DFT results

compound	symmetry	case	functional	remark	calculated band-gap energy [eV]	expt.
Al3S4	Fd-3m, cubic	+2.25% shear strain between [001] and [110]	PBEsol	-	0.00	-
ordered BaZr0.5Ti0.5O3	P4mm, tetragonal	+3% biaxial strain in the (001) plane	B3LYP	-	4.15	unstrained BaZr0.5Ti0.5O3 (alloy, Pm-3m): band gap = 3.3 eV (diffuse reflectance)
ordered Sn0.5Ge0.5S0.5Se1.5	P3m1, trigonal	-0.8% biaxial strain in the (0001) plane	RPBE+D3	-	0.16	-
vacancy-ordered double perovskite cesium hexaiodostannate	-	-	HSE06	-	0.74	-
cubic perovskite lead metagermanate	-	+2% uniaxial strain along [001], other dimensions held	HSE06	-	0.68	PbGeO3 (phase not stated): optical gap = 3.94 eV (powder, nanostructure, flower-like microstructures of nanorods 100-300 nm wide, optical absorption edge)
BiSb3Se3Te3	R3m, rhombohedral	-	LAK	-	0.21	-
ordered ZnS0.5Te0.5	R3m, rhombohedral	-	PBE	-	0.32	ZnS0.5Te0.5 (alloy): band gap = 2.36 eV
MgTi2O4	Fd-3m, cubic	+2% biaxial strain in the (001) plane, other dimensions held	r2SCAN	-	0.00	-
Al6P5As	P3m1, trigonal	-	LDA	-	1.19	-
ordered Sn0.5Ge0.5Te	Pmn21, orthorhombic	+1.6% biaxial strain in the (010) plane	optB88-vdW	-	0.55	-
cobalt rhodite (CoRh2O4)	Fd-3m, cubic	+2% biaxial strain in the (001) plane, other dimensions held	PBEsol	-	0.29	-
MoAl2B2	Imm2	on the lattice of CrAl2B2	PBE+rVV10L	-	0.00	-
bismuth(III) sulfide (Bi2S3)	-	2D form, +1% biaxial strain in its plane	PBE0@PBE	-	2.23	-
Zr4CrN5	I4/m, tetragonal	-	LAK	-	0.00	-
tellurium trioxide (TeO3)	R-3c, rhombohedral	+1.12% shear strain between [0001] and [11-20]	HSE06+D3(BJ)	-	2.76	unstrained TeO3 (R-3c): optical gap = 3.1 eV (at an unstated temperature, by diffuse reflectance)
Pb3SnTi2O9	P4mm, tetragonal	-	LDA	-	1.60	-
GaSb3Se2Te4	Cm, monoclinic	-	r2SCAN	-	0.00	-
PTO (PbTiO3)	I4/mcm, tetragonal	-	PBEsol	-	1.42	-
GaBNP	P3m1, trigonal	-	PBE	-	0.42	-
Ga8P3As3Sb2	Pm	+5.4% shear strain between [001] and [010]	PBE0@PBE	doubtful: a single step from semilocal orbitals may not be sound here	1.32	-
ZnCdSn2O6	R3	+3.6% uniaxial strain along [0001], other dimensions held	LAK	-	1.83	-
PdMn2	P-3m1, trigonal	-	LDA	not the ground state	0.00	-
ordered Mg0.375Zn0.625S0.125Se0.875	Pm, monoclinic	+3% biaxial strain in the (010) plane, other dimensions held	PBE0@PBE	-	2.93	-
ScGe2NbO6	Amm2, orthorhombic	-	HSE06	-	4.04	-
WReS4	-	sheet, +0.5% biaxial strain in its plane	LDA	-	0.00	-
AgTaO3	Pm-3m	on the lattice of KTaO3	GW (G0W0@PBE)	-	2.52	-
ordered Ba0.5Ca0.5ZrO3	Fm-3m, cubic	-	vdW-DF-cx	-	3.15	-
HfPtSe2Te2	P2/m, monoclinic	at 2 GPa	r2SCAN+rVV10	-	0.00	-
WSSe	Cm, monoclinic	+1.5% uniaxial strain along [010]	HSE06@PBE	-	1.32	WSSe (P3m1): optical gap = 1.89 eV (film, 1 layer, 4 K, reflectance contrast and photoluminescence)
Zn4TeO7	F-43m, cubic	-	LDA	-	0.00	-
WMo2VS8	P3m1, trigonal	-	PBE	-	0.00	-
yttrium(III) chloride (YCl3)	P63/m, hexagonal	-0.8% uniaxial strain along [0001]	PBEsol	-	3.93	-